Task: estimate the r2SCAN result for ZnIn2SnN4 [Pm] (on the lattice of ZnGa2SnN4).
Answer: shear modulus (VRH average) 41.11 GPa, polycrystalline Young's modulus (Hill) 117.5 GPa, Poisson's ratio (Voigt–Reuss–Hill average) 0.428, polycrystalline longitudinal sound velocity 6.468 km/s and polycrystalline transverse sound velocity 2.288 km/s

Q: What does MACE-MPA-0+D3(BJ) (machine-learned potential) give for GaS3Y [Pnma, #62]?
A: The shear modulus (VRH average) is 29.42 GPa, the polycrystalline Young's modulus (Hill) is 79.24 GPa, the Poisson's ratio (Voigt–Reuss–Hill average) is 0.347, the polycrystalline longitudinal sound velocity is 5.372 km/s, the polycrystalline transverse sound velocity is 2.602 km/s and the Debye temperature from elastic constants is 323.6 K.

Q: What does MACE-MPA-0 (machine-learned potential) give for Au2Ba [P6/mmm, #191]?
A: The shear modulus (VRH average) is 15.77 GPa, the polycrystalline Young's modulus (Hill) is 42.12 GPa, the elastic stiffness coefficient c11 is 78.21 GPa, the elastic stiffness coefficient c12 is 53.93 GPa, the elastic stiffness coefficient c13 is 24.74 GPa and the elastic stiffness coefficient c33 is 47.76 GPa.

Q: What does MACE-MPA-0 (machine-learned potential) give for Ba2LaCoO6 [Fm-3m]?
A: The shear modulus (VRH average) is 23.88 GPa, the polycrystalline Young's modulus (Hill) is 66.64 GPa, the Poisson's ratio (Voigt–Reuss–Hill average) is 0.395, the polycrystalline longitudinal sound velocity is 4.688 km/s, the polycrystalline transverse sound velocity is 1.950 km/s and the Debye temperature from elastic constants is 266.1 K.

Task: estimate the MACE-MPA-0 (machine-learned potential) result for Pt3Rh [Pmmn, #59].
Answer: shear modulus (VRH average) 49.51 GPa, polycrystalline Young's modulus (Hill) 138.3 GPa, Poisson's ratio (Voigt–Reuss–Hill average) 0.396, polycrystalline longitudinal sound velocity 3.951 km/s, polycrystalline transverse sound velocity 1.637 km/s and Debye temperature from elastic constants 221.3 K
As measured, Pt3Rh (alloy, Fm-3m) has a Young's modulus of 201.3 GPa (compiled from Darling).

Q: What does r2SCAN give for Ba2Pt2Pd2As3 [I-4m2] (on the lattice of Ba2Pt2Pd2P3)?
A: The shear modulus (VRH average) is 44.25 GPa, the polycrystalline Young's modulus (Hill) is 120.2 GPa, the elastic stiffness coefficient c11 is 190.3 GPa, the elastic stiffness coefficient c12 is 108.3 GPa, the elastic stiffness coefficient c13 is 114.2 GPa and the elastic stiffness coefficient c33 is 221.7 GPa.

Q: What does MACE-MPA-0 (machine-learned potential) give for AlAu6Cu [P4/mmm, #123]?
A: The shear modulus (VRH average) is 20.48 GPa, the polycrystalline Young's modulus (Hill) is 58.33 GPa, the elastic stiffness coefficient c11 is 148.3 GPa, the elastic stiffness coefficient c12 is 116.1 GPa, the elastic stiffness coefficient c13 is 118.5 GPa and the elastic stiffness coefficient c33 is 148.8 GPa.

Q: What does PET-OMat-S (machine-learned potential) give for FeK2O4 [Cmcm, #63]?
A: The shear modulus (VRH average) is 9.41 GPa, the polycrystalline Young's modulus (Hill) is 25.21 GPa, the Poisson's ratio (Voigt–Reuss–Hill average) is 0.340, the polycrystalline longitudinal sound velocity is 3.925 km/s, the polycrystalline transverse sound velocity is 1.933 km/s and the Debye temperature from elastic constants is 243.6 K.